## fluorite-type lanthanum dihydride
r2SCAN results
a: 5.666 Å
measured: a = 5.66 Å (fcc, approximate value, X-ray diffraction)

## ordered Sb<sub>2</sub>S<sub>1.5</sub>Se<sub>1.5</sub> [Pm]
r2SCAN+D3(BJ) results
a: 11.34 Å
cell parameter along the b axis: 3.912 Å
lattice constant c: 11.77 Å
β angle of the conventional unit cell: 90.99 deg

## SiSe2 [C2/c], S substituting for Se, 1 in 24
rev-vdW-DF2 results
a: 11.12 Å
cell parameter along the b axis: 5.949 Å
lattice constant c: 5.881 Å
doped-site bond distance d<sub>avg</sub>, averaged over the 2 nearest neighbours: 2.161 Å
relative variation of the volume per atom: -0.538 %

## alpha-WB [I41/amd], P substituting for B, 12.5% P
PBE results
a: 3.203 Å
lattice constant c: 17.05 Å
doped-site bond distance d<sub>avg</sub>, averaged over the 2 nearest neighbours: 2.113 Å
relative variation of the volume per atom: 4.123 %

## TiPtSi<sub>2</sub> [Pmc2<sub>1</sub>]
PBE results
a: 3.071 Å
cell parameter along the b axis: 6.679 Å
lattice constant c: 5.982 Å
crystallographic density D<sub>x</sub>: 8.097 g/cm³
average nearest-neighbor distance: 2.515 Å
separation of the closest pair of atoms: 2.459 Å

## Hf2MnCo [P4/mmm]
PBEsol results
a: 3.112 Å
lattice constant c: 6.170 Å
crystallographic density D<sub>x</sub>: 13.08 g/cm³
average nearest-neighbor distance: 2.682 Å
separation of the closest pair of atoms: 2.676 Å

## ordered Sn<sub>0.2</sub>Ge<sub>0.4</sub>Si<sub>0.4</sub> [Cm], As<sub>Si</sub> (site 3 of 4), substituted fraction x = 1/12
PBE results
a: 7.202 Å
cell parameter along the b axis: 4.152 Å
lattice constant c: 16.91 Å
doped-site bond distance d<sub>avg</sub>, averaged over the 4 nearest neighbours: 2.640 Å
relative variation of the volume per atom: 1.053 %

## ordered Sn<sub>0.2</sub>Ge<sub>0.8</sub>Se<sub>0.4</sub>Te<sub>0.6</sub> [Cm]
r2SCAN results
a: 7.781 Å
cell parameter along the b axis: 4.149 Å
lattice constant c: 17.02 Å

## Zr<sub>2</sub>CN [P4/mmm]
r2SCAN results
a: 3.288 Å
lattice constant c: 4.645 Å

## ThTe<sub>2</sub>I<sub>2</sub> [C2/m]
r2SCAN+D3(BJ) results
a: 7.687 Å
cell parameter along the b axis: 14.43 Å
lattice constant c: 7.791 Å
measured: a = 7.642, b = 14.336, c = 7.727 Å (diffraction, on the paper's own axes)

## AgCuSn [I4/mmm], Zn<sub>Sn</sub>, 10% Zn doping
r2SCAN results
a: 4.134 Å
lattice constant c: 12.72 Å
doped-site bond distance d<sub>avg</sub>, averaged over the 9 nearest neighbours: 2.725 Å
relative variation of the volume per atom: -1.709 %

## hexagonal-diamond germanium [P6<sub>3</sub>/mmc]
PBE results
a: 4.055 Å
lattice constant c: 6.689 Å
crystallographic density D<sub>x</sub>: 5.065 g/cm³
average nearest-neighbor distance: 2.487 Å
minimum interatomic distance excluding H atoms: 2.487 Å
measured: Ge (P63/mmc): a = 3.986, c = 6.577 Å (nanostructure, synchrotron X-ray diffraction); Ge (fcc, Fd-3m): density = 5.32 g/cm³ (293 K)

## chalcopyrite copper thiogallate, Al<sub>Ga</sub>, substituted fraction x = 1/8
PBEsol results
a: 5.307 Å
lattice constant c: 10.53 Å
doped-site bond distance d<sub>avg</sub>, averaged over the 4 nearest neighbours: 2.277 Å
relative variation of the volume per atom: -0.254 %

## ScInO<sub>3</sub> [R-3], Sn<sub>In</sub> (site 2 of 2), 12.5% Sn doping
r2SCAN results
a: 5.489 Å
lattice constant c: 15.24 Å
doped-site bond distance d<sub>avg</sub>, averaged over the 6 nearest neighbours: 2.152 Å
relative variation of the volume per atom: 0.792 %

## ordered Hf<sub>0.25</sub>Ti<sub>0.75</sub>Si [Pm]
PBE results
a: 5.084 Å
cell parameter along the b axis: 3.685 Å
lattice constant c: 6.649 Å
β angle of the conventional unit cell: 90.51 deg

## HfSiO<sub>4</sub> (hafnium(IV) silicate) [I4<sub>1</sub>/amd], N<sub>O</sub>, substituted fraction x = 1/24
PBE results
a: 6.659 Å
lattice constant c: 6.028 Å
⟨d<sub>NN</sub>⟩ at the dopant site: 1.718 Å
relative variation of the volume per atom: 0.635 %

## LiBeAs [P4/nmm], Ge<sub>As</sub>, substituted fraction x = 1/8
PBEsol results
a: 3.698 Å
lattice constant c: 6.273 Å
doped-site bond distance d<sub>avg</sub>, averaged over the 4 nearest neighbours: 2.344 Å
relative variation of the volume per atom: -0.146 %

## HfPdSi [Pnma]
PBEsol results
a: 6.540 Å
cell parameter along the b axis: 3.864 Å
lattice constant c: 7.532 Å
crystallographic density D<sub>x</sub>: 10.92 g/cm³
average nearest-neighbor distance: 2.554 Å
separation of the closest pair of atoms: 2.469 Å
measured: a = 6.57, b = 3.874, c = 7.565 Å (diffraction, on the paper's own axes)

## Al<sub>7</sub>P<sub>4</sub>As<sub>3</sub> [R3m], Sn<sub>P</sub> (site 1 of 4), 8.33% Sn doping
PBE results
a: 3.986 Å
lattice constant c: 68.34 Å
doped-site bond distance d<sub>avg</sub>, averaged over the 4 nearest neighbours: 2.623 Å
relative variation of the volume per atom: 1.898 %

## spinel CuCrTiS<sub>4</sub> [Imma]
r2SCAN results
a: 6.975 Å
cell parameter along the b axis: 7.092 Å
lattice constant c: 9.911 Å
crystallographic density D<sub>x</sub>: 3.951 g/cm³
average nearest-neighbor distance: 2.303 Å
Cu–neighbour distance averaged over the 4 closest atoms: 2.256 Å
measured: CuCrTiS4 (spinel, Fd-3m): density = 3.93 g/cm³ (X-ray density)

## trigonal tellurium
PBE+D3(BJ) results
remark: doubtful: the k-mesh, or the interpolation on it, may be too coarse
a: 4.329 Å
lattice constant c: 6.067 Å
measured: a = 4.45, c = 5.95 Å (hexagonal, helical chains, 295 K)

## HgTe (mercury(II) telluride), (110) slab, approximately 12 Å thick
PBEsol results
a: 4.603 Å
cell parameter along the b axis: 6.509 Å
average nearest-neighbor distance: 2.775 Å
vertical distance between the top and bottom atoms: 9.613 Å

## Zr<sub>4</sub>H<sub>7</sub>O [P-43m]
PBE results
a: 4.870 Å

## Mn3PtNi2Sb3 [P3m1]
PBEsol results
a: 4.182 Å
lattice constant c: 10.33 Å